{"formula": "Ge₆TeS₅", "case": "freestanding sheet", "xc": "PBE", "formation energy [eV per atom]": -0.18}
{"formula": "orthorhombic NiSi", "sg": "Pnma", "case": "(001) surface, 11.0 Å film", "xc": "AM05", "remark": "doubtful: it includes the strain energy of another functional's geometry", "surface energy [J/m²]": 2.27}
{"formula": "frankdicksonite (BaF₂)", "case": "(111) surface, 14.4 Å film", "xc": "HSE06@PBE", "calculated smallest direct gap [eV]": 8.082, "experiment": "bulk BaF2 (Fm-3m): smallest direct gap = 11.0 eV (far-UV reflectance)"}
{"formula": "AuO₂", "case": "(001) thin film, about 7 Å thick, with Sb for the outermost Au", "xc": "PBEsol", "density of states within about 0.2 eV of the Fermi level [states/eV per atom]": 0.263}
{"formula": "Mg2AsI", "sg": "R3m", "xc": "LAK", "calculated widest gap near the Fermi level [eV]": 1.447, "calculated gap between filled and empty levels [eV]": 1.447}
{"formula": "In₂AlN₃", "sg": "Cm", "xc": "PBE", "formation energy [eV per atom]": -0.33}
{"formula": "TiTaSi₂", "sg": "R-3m", "case": "(11-20) surface, 3.6 Å film", "xc": "optB86b-vdW", "density of states within about 0.2 eV of the Fermi level [states/eV per atom]": 0.659}
{"formula": "ordered PdGe₀.₅Si₀.₅", "sg": "Pmn2₁", "case": "(100) surface, 6.9 Å film", "xc": "PET-OMAD-S (machine-learned potential)", "surface energy [J/m²]": 1.38}